triclinic AlO7P2Rb [P-1, No. 2] was studied in r²SCAN, where its atomic volume equals 12.8 Å³ per atom.
Within r²SCAN, hexagonal InLaY [P63/mmc, No. 194] is found to have an atomic volume of 30.7 Å³ per atom.
Within r2SCAN+rVV10, trigonal H12N8NiO6 [P-3c1, No. 165] is found to have an atomic volume of 7.7 Å³ per atom. Experiment gives it a volume of 7.96 Å³/atom (150 K, diffraction).
Within r²SCAN, tetragonal FK3O4Se [I4/mcm, No. 140] is found to have an atomic volume of 16.8 Å³ per atom.
Within r2SCAN+rVV10, monoclinic PdTe6V2 [C2/m, No. 12] is found to have an atomic volume of 25.4 Å³ per atom.
monoclinic Bi5FeO15Ti3 [Cm, No. 8] was studied in r2SCAN+U, where its atomic volume equals 13.2 Å³ per atom.
Within r2SCAN+rVV10, rhombohedral BaBrEuP [R3m, No. 160] is found to have an atomic volume of 32.4 Å³ per atom.
monoclinic GdI6Sb [C2, No. 5] was studied in r2SCAN+rVV10, where its atomic volume equals 42.5 Å³ per atom.
monoclinic Ir5Ti6Zn [C2/m, No. 12] was studied in r²SCAN, where its atomic volume equals 14.9 Å³ per atom.
tetragonal B2Co5Fe2Si [P4/mbm, No. 127] was studied in r²SCAN, where its atomic volume equals 9.8 Å³ per atom.
monoclinic InSiY2 [P21/m, No. 11] was studied in r²SCAN, where its atomic volume equals 25.1 Å³ per atom.
monoclinic O15P5Sb [P21/m, No. 11] was studied in r2SCAN+rVV10, where its atomic volume equals 12.9 Å³ per atom.
Within r2SCAN+rVV10, monoclinic ordered GeI1.5Br0.5 [C2/m, No. 12] is found to have an atomic volume of 34.4 Å³ per atom.
tetragonal copper(II) aluminate [I41/amd, No. 141] was studied in r2SCAN+U, where its atomic volume equals 9.3 Å³ per atom. Experimentally, CuAl2O4 (Fd-3m) has a volume of 9.33 Å³/atom (diffraction).
orthorhombic Hf4InZr3 [Immm, No. 71] was studied in r²SCAN, where its atomic volume equals 22.5 Å³ per atom.
Within r²SCAN, Li4DyY3S8 [R-3m] is found to have an atomic volume of 20.4 Å³ per atom.